DFT results

compound, symmetry, experiment, method, V/N [Å³/atom]
Pr2NiScO6, P21/c, -, r2SCAN, 12.3
FeTiSi, "Ima2, #46", volume 13.23 Å³/atom (diffraction), PBE, 12.9
SbSeI, "Pnma, #62", volume 31.15 Å³/atom (diffraction), optB86b-vdW, 33.8
BeK₄P₂, "R-3m, #166", volume 32.36 Å³/atom (diffraction), r2SCAN, 32.2
Co₂CuO₄, "R3m, #160", -, r2SCAN, 9.4
Lu2Ni3, Cmce, -, r2SCAN, 16.3
TlAgTe2, I-4m2, volume 29.23 Å³/atom (diffraction), PBE, 33.6
TlAgTe, P-62m, TlAgTe (Pnma): volume 27.44 Å³/atom (diffraction), PBE, 28.4